Calculated properties

We ran PBE on Mg3ZnO4 [Pm-3m] and found that its E_form is -2.44 eV/atom.
When monoclinic Ag1 Au1 [Pm] is calculated with EAM (force field), the volume per atom is 16.8 Å^3/atom.
When Na (Im-3m) is measured, the volume is 39.49 Å³/atom (293 K, diffraction). When bcc sodium is calculated with PBE, the volume per atom is 37.1 Å^3/atom.
When SiSn [Fmmm] is calculated with GFN1-xTB (tight binding) (remark: doubtful: it relaxed to a cell whose proportions differ from the given one's by over 8%), the volume per atom is 27.8 Å^3/atom.